Calculated properties

According to DFT-PBE, a (001)-oriented surface of GeO4Si (P21) (slab thickness = 21.1 Å) (remark: doubtful: it includes the strain energy of another functional's geometry) has a surface energy of 1.49 J/m2. According to r2SCAN+D3(BJ), a (11-20)-oriented surface of Al2AsInN2 (P3m1) (slab thickness = 5.2 Å) has a surface energy of 1.06 J/m2. According to DFT-PBE, a substitutional In impurity at the Cd site (InCd) (next to 2 S and 2 Se) in Cd2S3SeZn2 (Pm) (12.5% In-doped) has a lattice constant a of 6.771 Å, a lattice constant b of 4.063 Å, a lattice constant c of 7.038 Å, a mean distance from the doped site to its 4 nearest neighbours of 2.569 Å and a change in volume per atom of 1.260 %. At the optB88-vdW level, HfPt2S5Te (Cm) shows a volume of 22.2 Å³/atom. According to DFT-PBEsol, a (11-20)-oriented surface of HgS2Ta (R-3m) (slab thickness = 9.9 Å) has a calculated band gap of 0.00 eV. According to PBE+D3(BJ), a two-dimensional crystal of berndtite (tin disulfide) (P-3m1) (5-layer-thick film) has a mean distance to the nearest neighbour of 2.580 Å, a height between the outermost atoms of 26.22 Å and a mean spacing of the layers of 5.814 Å. According to PBE+D3(BJ), a two-dimensional crystal of HfSe4Zr (P21/m) (2-layer-thick film) has a hole mass (harmonic mean over directions) of 0.175 m_e. According to DFT (LDA), a (110)-oriented surface of cubic gallium nitride (slab thickness = 11.3 Å) has a surface energy of 2.15 J/m2. According to LAK, hexagonal tungsten mononitride (P-6m2) has a density of states within about 0.4 eV of the Fermi level of 0.508 states/eV per atom. At the DFT-PBEsol level, a substitutional Cu impurity at the Zn site (CuZn) (site 2 of 4) in MgO3Zn2 (Cm) (sublattice concentration 1/12) shows a lattice constant a of 11.76 Å, a lattice constant b of 3.254 Å, a lattice constant c of 7.654 Å, a mean distance from the doped site to its 4 nearest neighbours of 1.982 Å and a change in volume per atom of -0.116 %. At the DFT-PBEsol level, a neutral Co vacancy in Co2Zn11 (I-43m) (26-atom cell, Zn-rich) shows a defect formation energy of 0.41 eV. When Sc2O3 (Ia-3) is measured, the Poisson's ratio is 0.288 (polycrystal, 99.8% dense, ultrasonic pulse-echo), the longitudinal speed of sound is 8.803 km/s (polycrystal, 99.8% dense, ultrasonic pulse-echo) and the transverse speed of sound is 4.801 km/s (polycrystal, 99.8% dense, ultrasonic pulse-echo). According to MACE-MPA-0 (machine-learned potential), scandium oxide (R-3c) has an elastic constant C44 of 84.85 GPa, a Poisson's ratio (Hill average) of 0.282, a longitudinal speed of sound in a polycrystal of 8.461 km/s, a transverse speed of sound in a polycrystal of 4.661 km/s and an elastic Debye temperature of 676.4 K. At the PBE+D3 level, the (11-20) surface of KCaCO3F (P-6m2) (12.7 Å film) shows an ionization energy of 5.78 eV. According to PBE+D3, CdMg2O6Zn3 (Cm) has an energy of formation of -1.91 eV/atom. In the lab, Ge (Fd-3m) shows a volume of 22.64 Å³/atom (298 K, diffraction). At the DFT-PBE level, germanium-I shows a volume of 24.0 Å³/atom. At the DFT-PBE level, a substitutional Se impurity at the C site (SeC) in C2Mo3P (R32) (sublattice concentration 1/8) shows a lattice constant a of 5.343 Å, a lattice constant c of 8.997 Å, a mean distance from the doped site to its 6 nearest neighbours of 2.464 Å and a change in volume per atom of 4.212 %. At the DFT-r2SCAN level, Ge2SnSiO8 (P1) shows an energy of formation of -1.98 eV/atom. At the DFT-PBEsol level, a (11-20)-oriented surface of MoN2Ti (P-6m2) (slab thickness = 8.5 Å) shows a calculated band gap of 0.00 eV. According to DFT-PBEsol, a thin film exposing the (001) face of iron (~8 Å thick, outermost Fe replaced by Ni) (remark: doubtful: the cells may be in different spin or electronic states, so their differences needn't come from the stated change) has a mean distance to the nearest neighbour of 2.406 Å, a height between the outermost atoms of 7.429 Å and a distance from a replaced site to the nearest atom of the rest of the film of 2.442 Å. According to HSE06@PBE, a (010)-oriented surface of calcium zirconium sulfide (Pnma) (slab thickness = 7.4 Å) has an ionization energy of 5.95 eV. At the DFT-PBE level, a (11-20) film of PdTe (about 10 Å thick, with Pt for the outermost Pd) shows a work function of 4.75 eV. At the WC level, a (11-20)-oriented surface of AlCdInO4 (R3m) (slab thickness = 8.4 Å) shows an electron affinity of 4.78 eV. Experiment gives HfO2 (phase not stated) an electron affinity of 2.7 eV. According to DFT-PBE, a (100)-oriented surface of t-hafnium oxide (slab thickness = 8.8 Å) has an electron affinity of 1.95 eV. According to DFT-r2SCAN, a neutral Hf vacancy defect (VHf) in rocksalt hafnium nitride (in the nitrogen-rich limit, using a cell of 32 atoms) (remark: doubtful) has a defect formation energy of -2.19 eV. When SiO2 (phase not stated) is measured, the electron affinity is 0.9 eV. According to RPBE, a (0001)-oriented surface of alpha-quartz silica (P3221) (slab thickness = 11.0 Å) has an electron affinity of 4.45 eV. At the DFT-PBE level, a two-dimensional crystal of HSn3 (remark: doubtful) shows a density of states within about 0.2 eV of the Fermi level of 0.015 states/eV per atom. According to DFT-r2SCAN, AsIn4P2Sb (P-42m) has a volume of 28.6 Å³/atom. According to DFT-PBEsol, a (10-10)-oriented surface of AsHgK2 (P63/mmc) (slab thickness = 9.0 Å) has an electron affinity of 2.23 eV. At the HSE06@PBE level, a (11-20)-oriented surface of zinc silicon nitride (R3m) (slab thickness = 4.6 Å) shows an electron affinity of 4.26 eV. According to r2SCAN+rVV10, a substitutional Bi impurity at the Sn site (BiSn) in HfPtSe6Sn (P3m1) (sublattice concentration 1/4) (remark: doubtful: the moment doesn't fit the electron count, so bands are partly filled on this k-mesh) has a net spin moment of the cell of 0.556 μB and a largest spin moment on one atom of 0.034 μB. At the DFT-PBE level, Mn substituting for Li in ferroelectric LiNbO3 (R3c) (12.5% Mn) shows a lattice constant a of 5.214 Å, a lattice constant c of 14.03 Å, a mean distance from the doped site to its 6 nearest neighbours of 2.185 Å and a change in volume per atom of 1.029 %. According to DFT-PBEsol, the (010) surface of MgCdZn2O4 (Amm2) (11.8 Å film) has a surface energy of 2.40 J/m2.